DFT results

MnFeCo3Pd3 in Pmmm by PET-OMat-S (machine-learned potential) -> energy of formation 0.0 eV per atom
Pb3CdSeTe3 in Pmmm, #47 by PBE (remark: without LO-TO splitting) -> top optical phonon 117 cm⁻¹
InGa4Al3N8 in Cm, #8, +3% uniaxial strain along [001] by PBE -> lattice constant a 11.89 Å, lattice constant b 3.196 Å, lattice constant c 11.53 Å, density 5.072 g/cm³, mean distance to the nearest neighbour 1.955 Å, shortest distance from Al to its first shell of neighbours 1.923 Å
Ti3CrN4 in Pm-3m, #221 by SevenNet-l3i5 (machine-learned potential) -> energy of formation -1.4 eV per atom
TiIn in P4/mmm, #123 by r2SCAN -> volume 19 Å³ per atom
Ta2O5 in Cmmm, #65 by GW (G₀W₀@PBEsol) -> theoretical band gap 3.5 eV [measured: Ta2O5 (phase not stated): band gap 4.2 eV (300 K)]
Sc2AlGaO6 in R3, #146 by PBEsol -> mean electron mass 2.33 electron masses
ZnGeN2 in R-3m, #166 by PBE0@PBE -> theoretical smallest direct gap 2.720 eV [measured: ZnGeN2 (Pna21): band gap 3.4 eV (photoluminescence)]
ZrSnO4 in Cmmm, #65 by PBE -> static permittivity 21
Sc5AlN6 in C2/m, #12, +1% uniaxial strain along [100], other dimensions held by MACE-MPA-0 (machine-learned potential) -> energy relative to the unstrained cell 1.364 meV/atom, uniaxial stress, positive in tension 3.908 GPa
CoFe in Pm-3m, #221, +3% uniaxial strain along [111], other dimensions held by RPBE -> theoretical band gap 0.0 eV [measured: unstrained CoFe (phase not stated): band gap 0 eV (metallic, no gap)]
OsPAs in Pmn2_1, #31, at 2 GPa by PBE -> lowest optical phonon at the zone centre (negative if imaginary) 136.6 cm⁻¹
SrBaRhO4 in I4mm, #107 by PBEsol (remark: doubtful) -> net moment 0.1 μB per atom
β-brass (CuZn) in Pm-3m, at 5 GPa by PBE (remark: without LO-TO splitting) -> top optical phonon 213 cm⁻¹
PbSi3C2Ge2 in Pm, #6 by PET-OMat-S (machine-learned potential) (remark: without LO-TO splitting) -> top optical phonon 851 cm⁻¹
RuNiSi in F-43m, #216 by PBE -> density 7.445 g/cm³, mean distance to the nearest neighbour 2.387 Å, lattice constant a 5.513 Å, mean distance from the Ru site to its 4 nearest neighbours 2.387 Å
MgZnO2 in P3m1, at 10 GPa by HSE06+D3(BJ)-ATM -> theoretical smallest direct gap 3.653 eV [measured: MgZnO2 (alloy, P63mc): band gap 4.5 eV (film)]
LaGeAlTiO6 in F-43m, #216 by r2SCAN -> mean electron mass 0.44 electron masses
cassiterite (SnO2) by PBE (remark: doubtful) -> mean electronic relative permittivity 4.863 [measured: electronic permittivity 4 (rutile)]
RhAuCd4 in I422, #97 by PBEsol (remark: doubtful: the k-mesh, or the interpolation on it, may be too coarse) -> density of states within about 0.2 eV of the Fermi level 0.222 states/eV per atom
TlAu3O2 in P-3m1, #164 by MACE-MPA-0 (machine-learned potential) (remark: doubtful: it relaxed to a cell whose proportions differ from the given one's by over 8%) -> shear modulus (Hill average) 4.88 GPa, Young's modulus (Hill average) 13.23 GPa, elastic constant C11 31.99 GPa, elastic constant C12 19.46 GPa, elastic constant C13 10.89 GPa, elastic constant C33 12.97 GPa
CaGeCS in Pmm2, #25 by PBEsol -> lowest optical phonon at the zone centre (negative if imaginary) 83.12 cm⁻¹
B2Al3AsSb4 in Imm2, #44 by PBE+D3 (remark: doubtful) -> density of states within about 0.2 eV of the Fermi level 0.047 states/eV per atom
YNbO4 in Imm2 by TPSS -> theoretical smallest direct gap 4.030 eV [measured: YNbO4 (C2/c): band gap 4.1 eV (powder, absorption edge and luminescence excitation)]
CdP4 in P2_1/c, #14 by HSE06 -> theoretical band gap 1.0 eV [measured: band gap 0.91 eV]
InSe, sheet by r2SCAN -> ionization potential 6.2 eV
PrCoCd4 in Pmma by PBE -> lattice constant a 8.411 Å, lattice constant b 4.357 Å, lattice constant c 7.271 Å
BaSrHgAs2 in P3m1, #156 by r2SCAN (remark: doubtful) -> density of states within about 0.2 eV of the Fermi level 0.088 states/eV per atom
MnFe3 in P4/mmm, #123 by LDA -> net moment 1.8 μB per atom
PdNiCo2Sn4 in P-3m1 by r2SCAN (remark: doubtful: it includes the strain energy of another functional's geometry) -> energy of formation -0.1 eV per atom
Zr4S5Te3 in Pm, #6 by PBE+D3(BJ) -> energy of formation -1.4 eV per atom
Co2AgPd in P2/m by PET-OMat-S (machine-learned potential) -> bulk modulus 147 GPa